Calculated properties

Calculations on MoWTe$_4$ [#187] ((0001) biaxial strain, ε = +3%) with rev-vdW-DF2 yield an average volume per atom of 26.6 Å³/atom. Calculations on Al$_2$Ga$_2$SbPAs$_2$ [#5] with r2SCAN yield an average volume per atom of 23.6 Å³/atom. With PBE, we obtain for Hg2SeTe [R-3m] an average volume per atom of 26.7 Å³/atom. When BaMnO3 (P63/mmc) is measured, the volume is 13.54 Å³/atom (diffraction). With PBE, we obtain for 2H-barium manganite [#194] (remark: not the ground state) an average volume per atom of 14.4 Å³/atom. Experimentally, Pt (Fm-3m) has a volume of 15.08 Å³/atom (diffraction). Calculations on fcc platinum with RPBE yield an average volume per atom of 15.8 Å³/atom. Calculations on Sc2InGaO6 [P-3m1] (+1% biaxial strain in the (0001) plane) with SevenNet-0 (machine-learned potential) yield an average volume per atom of 12.8 Å³/atom. With MS2, we obtain for Sn$_2$Ru$_2$Th [#139] an average volume per atom of 21.1 Å³/atom. With GFN1-xTB (tight binding), we obtain for GeSi4C5 [P3m1] an average volume per atom of 11.5 Å³/atom. With PBEsol, we obtain for Nb$_2$Ta$_4$N$_3$ [#12] an average volume per atom of 13.1 Å³/atom. Experimentally, NbC (Fm-3m) has a volume of 11.16 Å³/atom (diffraction). With PBEsol, we obtain for rock salt niobium carbide an average volume per atom of 11.1 Å³/atom. In experiments on unstrained NiSi (Pnma), the volume is 12.10 Å³/atom (diffraction). With TPSS, we obtain for nickel monosilicide (NiSi) [#59] (-1.5% axial strain in the [100] direction) an average volume per atom of 11.2 Å³/atom. With MACE-MPA-0 (machine-learned potential), we obtain for lead iron tantalate (Pb$_2$FeTaO$_6$) [#225] (pressure: 4 GPa) an average volume per atom of 13.0 Å³/atom.